## tetragonal NiPtSi (P4/nmm)
PBEsol+DMFT results
computed band gap: 0.00 eV
experiment: NiPtSi (P-62m): band gap = 0 eV (metallic, no gap)

## monoclinic Zn2SrCs2Se4(010) surface (C2/m), 6.3 Å slab
hybrid DFT (HSE06) results
computed band gap: 1.43 eV

## tetragonal Cs2SCl4Br2(101) surface (I4/mmm), 11.9 Å slab
hybrid DFT (HSE06) results
computed band gap: 2.91 eV

## V5Al3 (I-4m2), (100) surface, 5.5 Å film
hybrid DFT (HSE06) results
computed band gap: 0.00 eV

## orthorhombic Al6IrCo5Ta4 (Fmm2)
PBEsol+DMFT results
computed band gap: 0.00 eV

## tetragonal Ga4V2Hf(101) surface (I4/mmm), 4.0 Å slab
hybrid DFT (HSE06) results
computed band gap: 0.00 eV
experiment: bulk Ga4V2Hf (I4/mmm): band gap = 0 eV (a metal, no gap)

## La2CoRhO6 (R-3)
hybrid DFT (HSE06) results
remark: doubtful: the cells may be in different spin or electronic states, so their differences needn't come from the stated change
computed band gap: 0.27 eV

## AgYS2, slab model of the (001) surface, thickness ≈ 12 Å, indices referred to the ordered cell, O substituted for the outermost S
HISS results
computed band gap: 2.14 eV